* ordered Cd0.75Zn0.25Se (Cm), +2% biaxial strain in the (010) plane: PBEsol harmonic mean of the directional hole effective masses 0.144 m_0, energy relative to the unstrained structure 4.999 meV atom⁻¹, ⟨σ_∥⟩ (tension positive) 1.634 GPa
* ordered Mo0.5W0.5S0.5Se1.5 (P3m1), +3% uniaxial strain along [0001]: LDA harmonic mean of the directional hole effective masses 1.041 m_0
* InGa3Al2N6 (Cm), -1.5% biaxial strain in the (001) plane: HSE06@PBE computed band gap 2.8 eV
* CdGe2I6 (P-3m1), +2% biaxial strain in the (0001) plane: GLLB-SC m_e* 0.71 m_0
* arsenic(III) chloride (P212121), -3% uniaxial strain along [001], other dimensions held: r²SCAN+D3(BJ) avg. NN distance r_NN 2.190 Å, minimum distance from Cl to its nearest neighbors 2.185 Å, maximum distance from Cl to its first-shell neighbors 2.199 Å
* ordered Hf0.75Zr0.25O2 (Pmm2), -2.4% biaxial strain in the (100) plane: PBE unit-cell parameter a 3.668 Å, lattice parameter b 7.021 Å, length of lattice vector c 5.116 Å, ρ 9.513 g/cm3, avg. NN distance r_NN 2.066 Å, minimum distance from Zr to its nearest neighbors 2.060 Å
* BFN (P4/mmm), -1% biaxial strain in the (110) plane: PBEsol (remark: not the ground state) unit-cell parameter a 3.985 Å, length of lattice vector c 8.179 Å, ρ 6.641 g/cm3, avg. NN distance r_NN 2.131 Å, minimum distance from O to its nearest neighbors 1.957 Å, maximum distance from O to its first-shell neighbors 2.132 Å
* WMoS3Te (Imm2), -2.25% biaxial strain in the (010) plane: MACE-MPA-0+D3(BJ) (machine-learned potential) energy relative to the unstrained structure 16.66 meV atom⁻¹, ⟨σ_∥⟩ (tension positive) -6.306 GPa
* ordered Sn0.5Ge0.5Se0.25Te0.75 (Cm), +1.6% uniaxial strain along [001], other dimensions held: PBE m_e* 0.18 m_0
* pentlandite nonacobalt octasulfide, -1% uniaxial strain along [001]: PET-OMat-S (machine-learned potential) energy relative to the unstrained structure 0.586 meV atom⁻¹, axial stress under uniaxial loading (tensile positive) -1.357 GPa
* Sc2AlN3 (Immm): HSE06 computed band gap 1.6 eV
* Cu2Sb2Se5 (P-3m1): PBE+D3(BJ) computed band gap 0.0 eV
* ordered PbHf0.5Ti0.5O3 (P4mm): PBE (remark: doubtful: it includes the strain energy of another functional's geometry) formation energy per atom -2.4 eV/atom
* ordered W0.5Mo0.5Te2 (P-6m2), +2% biaxial strain in the (0001) plane: SCAN m_e* 0.74 m_0
* gamma′-Fe4C (Pm-3m), +2.4% uniaxial strain along [110]: PET-OMat-S (machine-learned potential) average volume per atom 11 A^3/atom
* GaAlO3 (Cm): PBE+D3 computed band gap 3.2 eV; vs lab value: GaAlO3 (alloy, R-3c): band gap = 6.45 eV (film, XPS energy-loss onset)
* β-Fe2PO5 (I41/amd), -2% biaxial strain in the (001) plane: PBEsol strain perpendicular to the (001) plane 2.449 %
* Rb2KNi3F9 (P4/mmm): PBE+U formation energy per atom -2.6 eV/atom
* SnCd3Se2Te2 (P4mm), +3% biaxial strain in the (001) plane: LDA average volume per atom 26 A^3/atom
* CdZn3O4 (P3m1): PBE+D3 shear modulus (VRH average) 29.46 GPa, Hill Young's modulus E_H 81.39 GPa, elastic modulus C11 145.9 GPa, elastic modulus C12 87.16 GPa, elastic modulus C13 94.40 GPa
* antifluorite potassium hexabromoosmate(IV), -1% uniaxial strain along [001]: PBEsol ρ 4.683 g/cm3, avg. NN distance r_NN 2.724 Å, minimum distance from Br to its nearest neighbors 2.472 Å, maximum distance from Br to its first-shell neighbors 2.476 Å, mean transverse normal strain 0.380 %
* lithium metaarsenite (P4mm): HSE06@PBE computed lowest direct bandgap 2.821 eV
* ordered In0.5Ga0.5As0.5Sb0.5 (P3m1): LDA (remark: without LO-TO splitting) highest phonon wavenumber at q = 0 (without LO–TO splitting) 247 cm-1
* NbWSe4, sheet, +1% biaxial strain in its plane: PBE E_vac − E_F 5.4 eV